Simulation summary

LDA run on low-cristobalite aluminium phosphate (C2221, No. 20) finished: average volume per atom = 13.4 Å^3/atom [observed: AlPO4 (P3121): volume 12.89 Å³/atom (diffraction)]
PET-OMAD-S (machine-learned potential) run on Hf3PbO (hafnium lead oxide) (Cmcm, No. 63), biaxially strained by -2% in the (010) plane finished: average volume per atom = 17.3 Å^3/atom
PBEsol run on RbTlAg2Te2 (Pmma), P2/m order with 50% unlike pairs finished: average volume per atom = 31.0 Å^3/atom
r2SCAN+rVV10 run on C6H8N2O3 (C2/c), at 1.5 GPa finished: average volume per atom = 8.0 Å^3/atom [observed: C6H8N2O3 (C2/c) at ambient pressure: volume 9.15 Å³/atom (120 K, diffraction)]
r2SCAN+rVV10 run on Cr2B (I4/mcm), +2% biaxial strain in the (001) plane finished: average volume per atom = 9.4 Å^3/atom [observed: unstrained Cr2B (I4/mcm): volume 9.67 Å³/atom (diffraction)]
r²SCAN run on In3Al3P2As4 (P3m1, No. 156), biaxially strained by -0.75% in the (0001) plane finished: average volume per atom = 24.4 Å^3/atom
PBEsol run on intermetallic CoCuAl2 (P4/mmm, No. 123) finished: average volume per atom = 12.1 Å^3/atom
r2SCAN+D3(BJ) run on GeF2O3S2 (P3121, No. 152) finished: average volume per atom = 17.6 Å^3/atom